Crystal	Symmetry	Method	Remark	Computed VBM–CBM gap [eV]	experiment
rhombohedral CuGeAsSe	R3m	HSE06	-	0.00	-
rock salt PbSe	-	HSE06	-	0.79	band gap 0.28 eV (300 K)
orthorhombic strontium scandium gallium oxide (Sr<sub>2</sub>ScGaO<sub>5</sub>)	Ima2	HSE06	-	4.53	-
tetragonal barium hafnium nitride (BaHfN<sub>2</sub>)	P4/nmm	HSE06	-	2.28	band gap 2.17 eV (polycrystal, optical absorption edge)
orthorhombic strontium tantalum oxide (SrTa<sub>2</sub>O<sub>6</sub>)	Pnma	HSE06	-	4.86	band gap 4.4 eV (orthorhombic)
rhombohedral ordered SnTe<sub>0.8</sub>S<sub>0.2</sub>	R3m	HSE06+D3	without spin-orbit coupling	0.00	-
Rb3CuO2	P21/c	an optimally tuned hybrid with spin-orbit coupling	-	4.08	-
tetragonal ordered ZnSe<sub>0.2</sub>S<sub>0.8</sub>	I-4	HSEsol	-	3.08	-